Simulation summary

With r2SCAN, we obtain for a (001) slab of Mn-Ir compound Mn8Ir (space group I4/mmm) a surface energy of 2.0 J/m2.
With r2SCAN, we obtain for Fe13Zn3 (space group Pm-3m) a largest atomic moment of 2.81 μB, a magnetisation of 2.04 T, a size of the spin polarisation at Fermi level of 22 % and a lead of parallel spins over the best other order of 131 meV per magnetic atom.
Calculations on Ag2CdGeS4 (space group Pmn21) with HSE06 yield a calculated band gap of 1.8 eV. As measured, Ag2CdGeS4 (Pna21) has a band gap of 2.32 eV (UV/vis/NIR diffuse reflectance).
With Boltzmann equation in the hybrid HSE06, with S's mass set to 79, we obtain for Zn2GeS4 (space group I-42m) (temperature: 300, mass of: S, mass: 79.0) a share of the lattice thermal conductivity that is tunnelling between modes at 300 K by the Boltzmann equation in HSE06, with one element's mass changed of 0.90 %, a share of the heat-carrying phonons' scattering that is by four-phonon collisions at 300 K by the Boltzmann equation in HSE06, with one element's mass changed of 8.9 %, a free path beyond which half of the heat is carried at 300 K by the Boltzmann equation in HSE06, with one element's mass changed of 106.1 nm, a lattice thermal conductivity along a at 300 K by the Boltzmann equation in HSE06, with one element's mass changed of 7.10 W/(m K), a lattice thermal conductivity along b at 300 K by the Boltzmann equation in HSE06, with one element's mass changed of 7.10 W/(m K) and a lattice thermal conductivity along c at 300 K by the Boltzmann equation in HSE06, with one element's mass changed of 12.42 W/(m K).
With r2SCAN, we obtain for K2Zn3S4 (space group P2/c) a calculated least direct gap of 3.24 eV. As measured, it has a band gap of 3.7 eV (powder, diffuse reflectance).
Calculations on Ca2CdAs2 (space group Cmc21) with MPB, on r2SCAN with the gap of HSE06 yield a shortest wavelength at which a waveguide's dispersion is anomalous of 938 nm.
With r2SCAN, we obtain for Y2In2S (space group R-3m) a density of 5.50 g/cm³, an energy above competing phases of 197 meV/atom, a cohesive energy of 4.26 eV/atom and a states at Fermi level of 0.53 per eV per atom.
Calculations on Ti6InBi (space group Pm-3) with PBEsol yield a density of 7.17 g/cm³, an energy above competing phases of 11 meV/atom and a states at Fermi level of 1.72 per eV per atom.
With derived from AMSET without the carriers' screening of phonons (r2SCAN's bands fitted to HSE06's, with spin-orbit coupling), and from the phonons' Boltzmann equation (r2SCAN), we obtain for strontium metaborate (space group Pbcn) a peak figure of merit with electrons at 900 K for the lattice scaled from 300 K of 0.106.
With r2SCAN, we obtain for the Bi6O8S(0001) surface (space group R-3) (remark: may be polar) a surface energy of 0.6 J/m2.
Calculations on the (100) surface of Sc3ReO (space group Cmcm) with r2SCAN yield a surface energy of 1.3 J/m2.
With HSE06, we obtain for ordered ZnSe0.25S0.75 (space group R3m) a calculated band gap of 2.6 eV.
With r2SCAN, we obtain for lanthanum gallium oxide (La3GaO) (space group Pm-3m) a magnetic moment of 0.0 μB/atom.
With r2SCAN, we obtain for YOs2SiC (space group Cmcm) a magnetic moment of 0.0 μB/atom.
Calculations on Ti5CN4 (space group R-3m) with r2SCAN yield a formation energy of -1.8 eV/atom.
With an optimally tuned hybrid (PBE-based), we obtain for copper gallium tin selenide (CuGaSnSe4) (space group I-4) a tuned share of exact exchange at short range of 28.9 % and a spread of the Wannier function that it's tuned on of 2.39 Å².
With r2SCAN, we obtain for barium cadmium sulfide (BaCdS2) (space group Pnma) a volume of 27 Å³/atom. Experiment gives it a volume of 26.38 Å³/atom (diffraction).
With r2SCAN, we obtain for a (112) slab of barium yttrium aluminum telluride (Ba2YAlTe5) (space group Cmc21) a surface energy of 0.5 J/m2.
Calculations on terbium iron gallium carbide (Tb2Fe14Ga3C2) (space group C2/m) with r2SCAN yield a formation energy of -0.1 eV/atom.
With r2SCAN, we obtain for lanthanum nickel zinc silicide (La2Ni3ZnSi4) (space group P-4m2) a formation energy of -0.7 eV/atom.
With r2SCAN, we obtain for Ti5Si3C (space group P63/mcm) a density of 4.50 g/cm³, an energy above competing phases of -9 meV/atom, a cohesive energy of 5.88 eV/atom and a states at Fermi level of 0.57 per eV per atom.
With r2SCAN, we obtain for olivine-type Ca2SiSe4 a lattice thermal conductivity along a at 300 K by the Boltzmann equation in r2SCAN of 1.65 W/(m K), a lattice thermal conductivity along b at 300 K by the Boltzmann equation in r2SCAN of 2.31 W/(m K), a lattice thermal conductivity along c at 300 K by the Boltzmann equation in r2SCAN of 3.10 W/(m K), a free path beyond which half of the heat is carried at 300 K by the Boltzmann equation in r2SCAN of 40.0 nm, a mean lattice thermal conductivity with one isotope of each element at 300 K by the Boltzmann equation in r2SCAN of 2.41 W/(m K) and a share of the heat-carrying phonons' scattering that is by four-phonon collisions at 300 K by the Boltzmann equation in r2SCAN of 8.0 %.
Calculations on AgCO3 (space group C2/c) with r2SCAN yield a shear modulus of 24 GPa and a Young's modulus of 65 GPa.
Calculations on ordered CdSe0.8S0.2 (space group Imm2) with r2SCAN+rVV10 yield a volume of 28 Å³/atom.
Calculations on ScNbO2(SeO3)2 (space group P21/c) with Boltzmann equation in r2SCAN yield a share of the lattice thermal conductivity that is tunnelling between modes at 300 K by the Boltzmann equation in r2SCAN of 54.11 %, a ratio of the best direction's lattice thermal conductivity to the worst's at 300 K by the Boltzmann equation in r2SCAN of 1.50, a lattice thermal conductivity in its worst direction at 300 K by the Boltzmann equation in r2SCAN of 0.77 W/(m K) and a mean width of the phonons, as a share of their frequency, at 300 K by the Boltzmann equation in r2SCAN of 4.84 %.
Calculations on Al6C3N2 (space group R-3m) (temperature: 300, grain: 20) with Boltzmann equation in the hybrid HSE06 yield a mean lattice thermal conductivity at 300 K by the Boltzmann equation in HSE06 of 25.11 W/(m K), a lattice thermal conductivity in its worst direction at 300 K by the Boltzmann equation in HSE06 of 22.87 W/(m K), a ratio of the best direction's lattice thermal conductivity to the worst's at 300 K by the Boltzmann equation in HSE06 of 1.15, a mean width of the phonons, as a share of their frequency, at 300 K by the Boltzmann equation in HSE06 of 1.25 %, a share of the lattice thermal conductivity that is tunnelling between modes at 300 K by the Boltzmann equation in HSE06 of 2.47 % and a mean lattice thermal conductivity in HSE06 at 300 K in grains of 20 nm of 9.54 W/(m K).
With G₀W₀@r2SCAN, we obtain for the Hf-Sn compound Hf2Sn (space group Pnma) a lifetime of electrons at 2 eV by G0W0 of 5.5 fs, an inelastic mean free path of electrons at 2 eV by G0W0 of 1.8 nm, an inelastic mean free path of electrons at 5 eV by G0W0 of 0.4 nm, a lifetime of holes at 2 eV by G0W0 of 4.1 fs and an inelastic mean free path of holes at 2 eV by G0W0 of 1.0 nm.
Calculations on ZnScGaO4 (space group R3m) with r2SCAN+rVV10 yield a shear modulus of 68 GPa and a Young's modulus of 182 GPa.
With r2SCAN, we obtain for yttrium nickel zinc germanide (Y3NiZn3Ge2) (space group P-62m) a shear modulus of 53 GPa and a Young's modulus of 134 GPa.
Calculations on L21 Ru2FeSn with r2SCAN+DMFT at 600 K with a fixed double counting, paramagnetic, from the conductivity under 0.5 eV yield a plasma energy of the conductivity under 0.5 eV by DMFT of 3.88 eV.
Calculations on the theta-dinickel silicide(11-24) surface (without spin polarization) with r2SCAN yield a work function of 4.9 eV. As measured, Ni2Si (Pnma) has a work function of 4.9 eV.
With r2SCAN, we obtain for Ca3Pd2Ga2 (space group Pbcm) a resistivity times mean free path of 35.7 10⁻¹⁶ Ω m², a resistivity times mean free path, along the best axis of 23.1 10⁻¹⁶ Ω m², a resistivity times mean free path, along the worst axis of 64.6 10⁻¹⁶ Ω m² and a spin polarisation of the current, negative for the minority spin of 0.00 %.